First-principles data

crystal & space group & system & observed & functional & remark & result \\
\hline
Hf6NbC4N3 & R3m & - & - & r2SCAN & - & lattice parameter along the a axis 3.246 Å; length of lattice vector c 55.26 Å; calculated density 12.39 g/cm3; ⟨d$_{NN}$⟩ 2.263 Å; minimum first-shell coordination distance d$_{min}$ of Hf 2.206 Å; largest Hf–ligand distance in the first coordination shell 2.350 Å \\
Re$_{3}$MoS$_{4}$Se$_{4}$ & Pm, No. 6 & - & - & PBE+D3(BJ) & - & V/N 18.4 A^3/atom \\
HfZrS$_{2}$TeSe & Pm, No. 6 & (001) in-plane biaxial strain of -1.2% & - & CHGNet 0.3.0+D3(BJ) (machine-learned potential) & - & V/N 24.0 A^3/atom \\
TiSi$_{2}$N$_{4}$ & Cc, No. 9 & - & - & PET-OMAD-S (machine-learned potential) & - & E$_{form}$ -1.18 eV per atom \\
Sc$_{2}$ZnAl & P4/mmm, No. 123 & - & - & PW91 & - & computed bandgap energy 0.00 eV \\
MnGa$_{4}$ & Im$\bar{3}$m, No. 229 & (001) in-plane biaxial strain of +1.2% & MnGa4 (Im-3m): ordered moment = 0.8 μB (for Mn, at 1.5 K, by neutron powder diffraction, on a polycrystal) & PBE & - & maximum spin magnetic moment on a single atom 1.316 μ_B; strain-induced change in total energy 2.600 meV/atom; mean in-plane stress (negative in compression) 2.006 GPa \\
Mg$_{2}$ZnO$_{3}$ & P$\bar{6}$m2, No. 187 & - & - & PBE0 & doubtful: it includes the strain energy of another functional's geometry & energy per atom referenced to the P$\bar{3}$m1 atomic arrangement -1.987 meV/atom \\
Fe2CoNi & P4/mmm & -0.75% biaxial strain in the (001) plane & - & PBE & - & out-of-plane strain ε$_{⊥}$ for the (001) orientation 1.441 % \\
ZrO2 & P42/nmc & +1.2% uniaxial strain along [110] & - & PBEsol & doubtful & hole effective mass m$_{h}$* harmonically averaged over directions 1.438 m_e \\
delta-TiN & - & - & volume = 9.51 Å³/atom (diffraction) & r2SCAN & - & V/N 9.5 A^3/atom \\
SrPbTi$_{2}$O$_{6}$ & Pmm2, No. 25 & sheared by +1.5% between the [001] and [100] axes & - & PBEsol & without LO-TO splitting & maximum zone-center phonon frequency (no LO-TO splitting) 717 cm^-1 \\
Re$_{3}$Co$_{5}$ & Pmm2, No. 25 & (010) in-plane biaxial strain of -2.4% & - & PBEsol & - & V/N 11.6 A^3/atom \\
Sc2O2Se & I4/mmm & - & - & AM05 & - & E$_{form}$ -2.88 eV per atom \\
RhNiCu & I4mm, No. 107 & (001) in-plane biaxial strain of -1% & - & PBE & doubtful & out-of-plane strain ε$_{⊥}$ for the (001) orientation 1.554 % \\
B-Ta$_{2}$O$_{5}$ & C2/c, No. 15 & - & Ta2O5 (Pmmm): volume = 12.73 Å³/atom (diffraction) & SevenNet-0 (machine-learned potential) & - & V/N 12.4 A^3/atom \\
NbTe2 & - & sheet & - & PBEsol & doubtful & average two-dimensional elastic modulus E$_{2D}$ 40.35 N/m \\
Pb3TiO5 & I4/mcm & - & - & WC & doubtful: it includes the strain energy of another functional's geometry & E$_{form}$ -1.79 eV per atom \\
MgCu2-type BaRh$_{2}$ & - & - & Debye temperature = 178 K (calorimetric, T³ term of the low-temperature heat capacity) & MACE-MPA-0 (machine-learned potential) & - & polycrystalline longitudinal sound velocity 3.763 km s⁻¹; transverse sound velocity v$_{t}$ of the polycrystalline aggregate 1.768 km s⁻¹; elastic-constant Debye temperature T$_{D}$ 215.3 K \\
YHg & Pm$\bar{3}$m, No. 221 & - & - & PBEsol & - & DOS within ~0.2 eV of E$_{F}$ 1.173 states/eV per atom; avg. Fermi velocity v$_{F}$ 3.191 10⁵ m/s \\
GeSi$_{3}$C$_{3}$Sn & P3m1, No. 156 & - & - & LDA & doubtful: it includes the strain energy of another functional's geometry & E$_{form}$ 0.04 eV per atom \\
ordered Ge$_{1.5}$Si$_{1.5}$N$_{4}$ & C2, No. 5 & (010) in-plane biaxial strain of +1% & - & PET-OMat-S (machine-learned potential) & - & V/N 10.8 A^3/atom \\
ZnTe & F$\bar{4}$3m, No. 216 & (001) in-plane biaxial strain of +1% & unstrained ZnTe (F-43m): volume = 28.22 Å³/atom (diffraction) & SevenNet-0 (machine-learned potential) & - & V/N 29.8 A^3/atom \\
Ti$_{4}$Pd$_{7}$Ge$_{6}$ & Im$\bar{3}$m, No. 229 & - & - & PET-OMat-S (machine-learned potential) & - & E$_{form}$ -0.52 eV per atom \\
CsCl-type RuAl & - & constrained to the RuGa lattice & unstrained RuAl (Pm-3m): bulk modulus = 208 GPa & rev-vdW-DF2 & - & compression modulus 183 GPa \\
NaLiCr$_{2}$O$_{4}$ & P2, No. 3 & - & - & PBE+U & - & lattice parameter along the a axis 5.207 Å; unit-cell edge length b 2.992 Å; length of lattice vector c 5.447 Å; angle between the a and c axes of the conventional cell 108.7 deg \\
CrP & P6$_{3}$/mmc, No. 194 & - & - & LDA & - & DOS within ~0.2 eV of E$_{F}$ 0.637 states/eV per atom; avg. Fermi velocity v$_{F}$ 3.454 10⁵ m/s \\
ordered AlSb$_{0.75}$P$_{0.25}$ & Amm2, No. 38 & Imm2 ordered phase & - & PBE & doubtful: it includes the strain energy of another functional's geometry & E$_{form}$ -0.25 eV per atom \\
NiCu$_{5}$Al$_{2}$ & R$\bar{3}$m, No. 166 & (11$\bar{2}$0) in-plane biaxial strain of -2% & - & LDA & - & DOS within ~0.2 eV of E$_{F}$ 0.306 states/eV per atom \\
ordered Hf$_{0.4}$Zr$_{0.6}$O$_{2}$ & I4/mmm, No. 139 & - & - & PBEsol & - & computed bandgap energy 3.37 eV \\
ReTe2 & P-3m1 & - & - & LDA (VWN) & - & magnetic moment per atom 0.30 μB per atom \\
AgH2N & P42/ncm & - & - & MACE-MPA-0+D3(BJ) (machine-learned potential) & - & lowest optical phonon frequency at Γ (imaginary shown as negative) -165.3 cm^-1 \\
HP3-SiS$_{2}$ & - & - & volume = 21.34 Å³/atom (diffraction) & PET-OMat-S+D3(BJ) (machine-learned potential) & - & V/N 21.3 A^3/atom \\